Within PBE, MnN (I-4m2) is found to have a volume of 9.9 Å³/atom.
In the lab, Li (Im-3m) shows a Poisson's ratio of 0.359 (bcc). bcc lithium (I-43d symmetry prior to optimization) was studied in PET-OMat-S (machine-learned potential), where its Poisson's ratio (Hill average) equals 0.369.
Experimentally, unstrained MgF2 (P42/mnm) has a band gap of 12.2 eV. tetragonal magnesium fluoride (-2.4% equibiaxial strain in (001)) was studied in HSE06@PBE, where its calculated smallest direct gap equals 9.504 eV.
Within PET-MAD-S 1.6 (machine-learned potential), ZrV3Si4 (Pm) (remark: without LO-TO splitting) is found to have a top optical phonon of 486 cm-1.
zirconium germanate (I-4m2) was studied in MACE-MPA-0+D3(BJ) (machine-learned potential), where its elastic constant C44 equals 45.26 GPa, its Poisson's ratio (Hill average) equals 0.358, its longitudinal speed of sound in a polycrystal equals 7.008 km/s, its transverse speed of sound in a polycrystal equals 3.294 km/s and its elastic Debye temperature equals 472.2 K.
Within PBE, MgHg3S4 (Pm) (remark: doubtful: it includes the strain energy of another functional's geometry) is found to have an energy of formation of -0.44 eV/atom.
Ni6GeSi (P4/mmm) (-2% uniaxial strain along [001]) was studied in PBE (remark: doubtful), where its density of states within about 0.2 eV of the Fermi level equals 0.482 states/eV per atom.
Experimentally, NiPt (disordered, Fm-3m) has a saturation moment per atom of 0.25 μB (disordered, vibrating sample magnetometer). NiPt (R-3m) was studied in AM05, where its net moment equals 0.47 μB/atom.
Within HSE06, HgMnTe2 (Cm) is found to have a largest spin moment on one atom of 4.418 μB.
Al2AsN (P4/mmm) (under uniaxial strain of -1.5% in the [100] direction) was studied in LDA, where its volume equals 13.2 Å³/atom.
Within LAK, In3Ga2AsN6 (P3m1) is found to have a density of states within about 0.4 eV of the Fermi level of 0.060 states/eV per atom.
Within mBJ, In4P3As (I-42m) is found to have a mean electron mass of 0.10 m_e.
In the lab, HfTiO4 (Pbcn) at ambient pressure shows a density of 7.21 g/cm³. Within PBE, hafnium titanate (Pmn21) (P = 4 GPa) is found to have a lattice constant a of 3.105 Å, a lattice constant b of 9.420 Å, a lattice constant c of 4.702 Å, a density of 7.011 g/cm³, a mean distance to the nearest neighbour of 1.992 Å and a shortest distance from Ti to its first shell of neighbours of 1.938 Å.
ZnSiSb2 (P3m1) was studied in PET-OMAD-S (machine-learned potential), where its lowest optical phonon at the zone centre (negative if imaginary) equals 42.10 cm⁻¹.
Within r2SCAN, beta-Zn2P2O7 (C2/m) is found to have a calculated smallest direct gap of 5.141 eV.
Cs2CdPbI6 (Fm-3m) was studied in LDA, where its energy of formation equals -1.40 eV/atom.
Within PET-OMat-S (machine-learned potential), TaW (Amm2) is found to have a volume of 17.1 Å³/atom.
Within r2SCAN, RbMnF5 (Pmc21) is found to have a largest spin moment on one atom of 2.800 μB.
Within r2SCAN, In4PAs3 (P-43m) (under uniaxial strain of +1.6% in the [111] direction) is found to have an energy relative to the unstrained cell of 2.158 meV/atom and a uniaxial stress, positive in tension of 1.578 GPa.
Within MACE-MPA-0 (machine-learned potential), SnGeSeTe (R3m) (under uniaxial strain of +2% in the [0001] direction) is found to have a volume of 28.9 Å³/atom.
Within SCAN, Ta5As4 (I4/m) is found to have a density of states within about 0.2 eV of the Fermi level of 0.339 states/eV per atom.
ZrTi2Mo2N5 (C2/m) (-3% equibiaxial strain in (001)) was studied in PBE, where its lattice constant a equals 9.517 Å, its lattice constant b equals 4.190 Å, its lattice constant c equals 6.838 Å, its density equals 7.424 g/cm³, its mean distance to the nearest neighbour equals 2.072 Å and its shortest distance from Mo to its first shell of neighbours equals 2.072 Å.
Measurements on unstrained SiC (24-layer polytype, R3m) find a volume of 10.37 Å³/atom (diffraction). SiC (P63mc) (+1% biaxial strain in the (0001) plane) was studied in Tersoff (force field), where its volume equals 10.5 Å³/atom.
AgVF6 (P42nm) was studied in r2SCAN, where its net moment equals 0.00 μB/atom.